zinc-blende InP (space group F-43m), +1% biaxial strain in the (111) plane by PET-OMat-S (machine-learned potential) -> directionally averaged lattice thermal conductivity κL at 300 K 62.95 W/(m K), lattice thermal conductivity perpendicular to the c axis at 300 K 62.87 W/(m K), lattice thermal conductivity in the c direction at 300 K 63.13 W/(m K), average lattice thermal conductivity of the isotopically pure crystal at 300 K 63.47 W/(m K) [expt.: InP (F-43m): thermal conductivity = 0.68 W/(cm K), or 68 W/(m K) (300 K, n-type); unstrained InP (zincblende, F-43m): thermal conductivity = 68 W/(m K) (298 K), thermal conductivity = 0.7 W/(cm K) (300 K)]
BCLi (space group P6_3/mmc) by PBEsol -> directionally averaged lattice thermal conductivity κL at 300 K 89.30 W/(m K), lattice thermal conductivity perpendicular to the c axis at 300 K 122.2 W/(m K), average lattice thermal conductivity of the isotopically pure crystal at 300 K 100.3 W/(m K)
Ga2Al2P3As (space group P3m1) by PET-OMat-S (machine-learned potential) -> directionally averaged lattice thermal conductivity κL at 300 K 44.43 W/(m K), lattice thermal conductivity perpendicular to the c axis at 300 K 49.05 W/(m K), lattice thermal conductivity in the c direction at 300 K 35.20 W/(m K), average lattice thermal conductivity of the isotopically pure crystal at 300 K 45.59 W/(m K)
Al4As3N (space group I-42m) by PET-OMAD-S (machine-learned potential) -> directionally averaged lattice thermal conductivity κL at 300 K 27.66 W/(m K), lattice thermal conductivity perpendicular to the c axis at 300 K 28.87 W/(m K), lattice thermal conductivity in the c direction at 300 K 25.24 W/(m K), average lattice thermal conductivity of the isotopically pure crystal at 300 K 27.66 W/(m K)
zinc-blende CdS (space group F-43m), +1.5% biaxial strain in the (001) plane by PET-OMAD-S (machine-learned potential) (remark: doubtful) -> directionally averaged lattice thermal conductivity κL at 300 K 17.94 W/(m K), lattice thermal conductivity perpendicular to the c axis at 300 K 18.37 W/(m K), lattice thermal conductivity in the c direction at 300 K 17.08 W/(m K), average lattice thermal conductivity of the isotopically pure crystal at 300 K 18.94 W/(m K) [expt.: CdS (phase not stated): thermal conductivity = 20 W/(m K) (along c, 300 K, impurities at least 1e16 cm-3); unstrained CdS (greenockite, P63mc): thermal conductivity = 14 W/(m K) (in the basal plane); unstrained CdS (hexagonal, P63mc): thermal conductivity = 15.9 W/(m K) (single crystal, 298 K)]
w-BN, P = 9 GPa by PET-MAD-S 1.6 (machine-learned potential) -> directionally averaged lattice thermal conductivity κL at 300 K 776.3 W/(m K), lattice thermal conductivity perpendicular to the c axis at 300 K 786.3 W/(m K), lattice thermal conductivity in the c direction at 300 K 756.3 W/(m K), average lattice thermal conductivity of the isotopically pure crystal at 300 K 1369 W/(m K) [expt.: BN (cubic, F-43m) at ambient pressure: thermal conductivity = 760 W/(m K) (300 K); BN (hexagonal, P63/mmc) at ambient pressure: thermal conductivity = 585 W/(m K) (in the basal plane, bulk, boron-10 isotopically enriched), thermal conductivity = 1.7 W/(m K) (polycrystal, along c, 298 K, pyrolytic BN, textured)]
fluorite CaF2, +1.5% uniaxial deformation along [001] by PET-MAD-S 1.6 (machine-learned potential) -> directionally averaged lattice thermal conductivity κL at 300 K 8.152 W/(m K), lattice thermal conductivity perpendicular to the c axis at 300 K 7.928 W/(m K), lattice thermal conductivity in the c direction at 300 K 8.601 W/(m K), average lattice thermal conductivity of the isotopically pure crystal at 300 K 8.187 W/(m K) [expt.: unstrained CaF2 (Fm-3m): thermal conductivity = 9.7 W/(m K), thermal conductivity = 10 W/(m K) (300 K)]
Ba2ClP (space group R-3m) by PET-OMAD-S (machine-learned potential) -> directionally averaged lattice thermal conductivity κL at 300 K 1.582 W/(m K), lattice thermal conductivity perpendicular to the c axis at 300 K 1.966 W/(m K), lattice thermal conductivity in the c direction at 300 K 0.814 W/(m K), average lattice thermal conductivity of the isotopically pure crystal at 300 K 1.587 W/(m K)
AlAs by PET-OMat-S (machine-learned potential) -> directionally averaged lattice thermal conductivity κL at 300 K 72.50 W/(m K), average lattice thermal conductivity of the isotopically pure crystal at 300 K 72.50 W/(m K) [expt.: thermal conductivity = 84 W/(m K) (bulk, approximate value)]
stishovite (O2Si), -1% uniaxial deformation along [110] by PET-MAD-S 1.6 (machine-learned potential) -> directionally averaged lattice thermal conductivity κL at 300 K 81.70 W/(m K), lattice thermal conductivity perpendicular to the c axis at 300 K 66.98 W/(m K), lattice thermal conductivity in the c direction at 300 K 111.1 W/(m K), average lattice thermal conductivity of the isotopically pure crystal at 300 K 83.49 W/(m K) [expt.: unstrained O2Si (P42/mnm): thermal conductivity = 80 W/(m K) (single crystal, 295 K, time-domain thermoreflectance)]
CdTe by PET-OMat-S (machine-learned potential) -> directionally averaged lattice thermal conductivity κL at 300 K 5.854 W/(m K), average lattice thermal conductivity of the isotopically pure crystal at 300 K 5.959 W/(m K) [expt.: thermal conductivity = 6.28 W/(m K) (lattice part)]
beta-BaCu2S2 by PET-OMat-S+D3(BJ) (machine-learned potential) -> directionally averaged lattice thermal conductivity κL at 300 K 2.063 W/(m K), lattice thermal conductivity perpendicular to the c axis at 300 K 2.112 W/(m K), lattice thermal conductivity in the c direction at 300 K 1.966 W/(m K), average lattice thermal conductivity of the isotopically pure crystal at 300 K 2.072 W/(m K) [expt.: thermal conductivity = 0.86 W/(m K) (polycrystal, 295 K, laser flash), thermal conductivity = 0.6 W/(m K) (polycrystal, 295 K, total thermal conductivity)]
sinoite (N2OSi2), P = 6 GPa by PET-OMat-S (machine-learned potential) -> directionally averaged lattice thermal conductivity κL at 300 K 70.14 W/(m K), average lattice thermal conductivity of the isotopically pure crystal at 300 K 71.16 W/(m K)
OZn, biaxial ε∥ = -0.8%, (0001) plane by PET-MAD-S 1.6 (machine-learned potential) -> directionally averaged lattice thermal conductivity κL at 300 K 55.88 W/(m K), lattice thermal conductivity perpendicular to the c axis at 300 K 50.74 W/(m K), lattice thermal conductivity in the c direction at 300 K 66.14 W/(m K), average lattice thermal conductivity of the isotopically pure crystal at 300 K 63.05 W/(m K) [expt.: unstrained OZn (P63mc): thermal conductivity = 60 W/(m K) (300 K), thermal conductivity = 54 W/(m K) (single crystal, along c, 300 K); unstrained OZn (wurtzite, P63mc): thermal conductivity = 60 W/(m K) (in the basal plane)]
alpha-AlF3 (space group R-3c), -1.5% biaxial strain in the (0001) plane by PET-OMat-S (machine-learned potential) -> directionally averaged lattice thermal conductivity κL at 300 K 17.63 W/(m K), lattice thermal conductivity perpendicular to the c axis at 300 K 15.70 W/(m K), lattice thermal conductivity in the c direction at 300 K 21.49 W/(m K), average lattice thermal conductivity of the isotopically pure crystal at 300 K 17.63 W/(m K) [expt.: AlF3 (phase not stated): thermal conductivity = 0.31 W/(m K) (cross-plane, 0.194-0.544 um film on sapphire)]
ZnTe (space group R3m) by PBEsol -> directionally averaged lattice thermal conductivity κL at 300 K 23.17 W/(m K), lattice thermal conductivity perpendicular to the c axis at 300 K 22.76 W/(m K), lattice thermal conductivity in the c direction at 300 K 24.00 W/(m K), average lattice thermal conductivity of the isotopically pure crystal at 300 K 24.52 W/(m K) [expt.: ZnTe (F-43m): thermal conductivity = 0.18 W/(cm K) (300 K, lattice part); ZnTe (cubic, F-43m): thermal conductivity = 0.18 W/(cm K) (300 K)]
MgZnO2 (space group R-3m) by PET-OMAD-S (machine-learned potential) -> directionally averaged lattice thermal conductivity κL at 300 K 9.946 W/(m K), lattice thermal conductivity perpendicular to the c axis at 300 K 10.63 W/(m K), lattice thermal conductivity in the c direction at 300 K 8.574 W/(m K), average lattice thermal conductivity of the isotopically pure crystal at 300 K 10.18 W/(m K)
famatinite-type InGa3P4 (space group I-42m) by PET-OMat-S (machine-learned potential) -> directionally averaged lattice thermal conductivity κL at 300 K 42.35 W/(m K), lattice thermal conductivity perpendicular to the c axis at 300 K 43.94 W/(m K), lattice thermal conductivity in the c direction at 300 K 39.15 W/(m K), average lattice thermal conductivity of the isotopically pure crystal at 300 K 43.96 W/(m K)
3R-CuO2Sc, biaxial ε∥ = +1%, (10-10) plane by PBEsol (remark: doubtful) -> directionally averaged lattice thermal conductivity κL at 300 K 19.41 W/(m K), lattice thermal conductivity in the c direction at 300 K 26.41 W/(m K), average lattice thermal conductivity of the isotopically pure crystal at 300 K 19.75 W/(m K)
half-Heusler ScAuSn (space group F-43m), at 0.5 GPa by PET-OMat-S (machine-learned potential) -> directionally averaged lattice thermal conductivity κL at 300 K 8.242 W/(m K), average lattice thermal conductivity of the isotopically pure crystal at 300 K 8.302 W/(m K) [expt.: ScAuSn (F-43m) at ambient pressure: thermal conductivity = 11 W/(m K) (polycrystal, 295 K, less the electrons' part, flash diffusivity with Dulong-Petit heat capacity)]
tetragonal rutile O2Sn, P = 4 GPa by PET-MAD-S 1.6 (machine-learned potential) -> directionally averaged lattice thermal conductivity κL at 300 K 44.55 W/(m K), lattice thermal conductivity perpendicular to the c axis at 300 K 37.57 W/(m K), lattice thermal conductivity in the c direction at 300 K 58.53 W/(m K), average lattice thermal conductivity of the isotopically pure crystal at 300 K 47.29 W/(m K) [expt.: O2Sn (P42/mnm) at ambient pressure: thermal conductivity = 0.302 W/(cm K) (ceramic, 310.5 K, 98 wt% O2Sn, bulk density 6.56 g/cm3); O2Sn (rutile, P42/mnm) at ambient pressure: thermal conductivity = 55 W/(m K) (in the basal plane); O2Sn (tetragonal, P42/mnm) at ambient pressure: thermal conductivity = 51.4 W/(m K) (single crystal, along c, 298 K, laser flash)]
cubic SZn, +3% uniaxial deformation along [001] by PET-OMat-S (machine-learned potential) -> directionally averaged lattice thermal conductivity κL at 300 K 29.23 W/(m K), lattice thermal conductivity perpendicular to the c axis at 300 K 28.39 W/(m K), lattice thermal conductivity in the c direction at 300 K 30.93 W/(m K), average lattice thermal conductivity of the isotopically pure crystal at 300 K 31.94 W/(m K) [expt.: unstrained SZn (F-43m): thermal conductivity = 27 W/(m K) (300 K); unstrained SZn (zincblende, F-43m): thermal conductivity = 26.4 W/(m K) (273 K, mineral)]
AlGaSb2 (space group P-4m2) by PET-OMat-S+D3(BJ) (machine-learned potential) -> directionally averaged lattice thermal conductivity κL at 300 K 32.31 W/(m K), lattice thermal conductivity perpendicular to the c axis at 300 K 32.92 W/(m K), lattice thermal conductivity in the c direction at 300 K 31.10 W/(m K), average lattice thermal conductivity of the isotopically pure crystal at 300 K 32.99 W/(m K)
LiF (space group Fm-3m) by PBEsol -> directionally averaged lattice thermal conductivity κL at 300 K 14.34 W/(m K), average lattice thermal conductivity of the isotopically pure crystal at 300 K 14.43 W/(m K) [expt.: thermal conductivity = 0.1 W/(cm K), or 10 W/(m K) (273 K, lattice part, isotopically pure 7Li)]
Cd2HgS3 (space group I-4m2) by PET-MAD-S 1.6 (machine-learned potential) -> directionally averaged lattice thermal conductivity κL at 300 K 1.199 W/(m K), lattice thermal conductivity perpendicular to the c axis at 300 K 1.412 W/(m K), average lattice thermal conductivity of the isotopically pure crystal at 300 K 1.212 W/(m K)
O3-NaScO2 (space group R-3m), +2% biaxial strain in the (0001) plane by PET-OMat-S (machine-learned potential) -> directionally averaged lattice thermal conductivity κL at 300 K 7.155 W/(m K), lattice thermal conductivity perpendicular to the c axis at 300 K 8.647 W/(m K), lattice thermal conductivity in the c direction at 300 K 4.171 W/(m K), average lattice thermal conductivity of the isotopically pure crystal at 300 K 7.157 W/(m K)
half-Heusler AsLiMg by PET-OMat-S (machine-learned potential) -> directionally averaged lattice thermal conductivity κL at 300 K 8.694 W/(m K), average lattice thermal conductivity of the isotopically pure crystal at 300 K 8.851 W/(m K)
antifluorite Li2Te (space group Fm-3m), +1.2% uniaxial strain along [111] by PET-OMAD-S+D3(BJ) (machine-learned potential) -> directionally averaged lattice thermal conductivity κL at 300 K 9.471 W/(m K), lattice thermal conductivity perpendicular to the c axis at 300 K 9.236 W/(m K), lattice thermal conductivity in the c direction at 300 K 9.942 W/(m K), average lattice thermal conductivity of the isotopically pure crystal at 300 K 10.19 W/(m K)
ringwoodite (Mg2O4Si), biaxial ε∥ = -1.6%, (001) plane by PET-MAD-S 1.6 (machine-learned potential) -> directionally averaged lattice thermal conductivity κL at 300 K 36.49 W/(m K), lattice thermal conductivity perpendicular to the c axis at 300 K 38.04 W/(m K), lattice thermal conductivity in the c direction at 300 K 33.38 W/(m K), average lattice thermal conductivity of the isotopically pure crystal at 300 K 37.66 W/(m K) [expt.: unstrained Mg2O4Si (forsterite, Pnma): thermal conductivity = 3.3 W/(m K) (ceramic)]
InGa2AlP4 (space group P-4m2) by PET-OMAD-S (machine-learned potential) -> directionally averaged lattice thermal conductivity κL at 300 K 29.14 W/(m K), lattice thermal conductivity perpendicular to the c axis at 300 K 33.29 W/(m K), lattice thermal conductivity in the c direction at 300 K 20.84 W/(m K), average lattice thermal conductivity of the isotopically pure crystal at 300 K 29.70 W/(m K)
c-BP, +0.5% uniaxial deformation along [111] by PET-OMAD-S (machine-learned potential) -> directionally averaged lattice thermal conductivity κL at 300 K 446.4 W/(m K), lattice thermal conductivity perpendicular to the c axis at 300 K 444.5 W/(m K), lattice thermal conductivity in the c direction at 300 K 450.2 W/(m K), average lattice thermal conductivity of the isotopically pure crystal at 300 K 494.4 W/(m K) [expt.: unstrained BP (F-43m): thermal conductivity = 350 W/(m K) (300 K); unstrained BP (zincblende, F-43m): thermal conductivity = 4.6 W/(cm K)]
2H-CGe, P = 3 GPa by PET-OMAD-S+D3(BJ) (machine-learned potential) -> directionally averaged lattice thermal conductivity κL at 300 K 277.9 W/(m K), lattice thermal conductivity perpendicular to the c axis at 300 K 285.8 W/(m K), lattice thermal conductivity in the c direction at 300 K 262.2 W/(m K), average lattice thermal conductivity of the isotopically pure crystal at 300 K 963.1 W/(m K)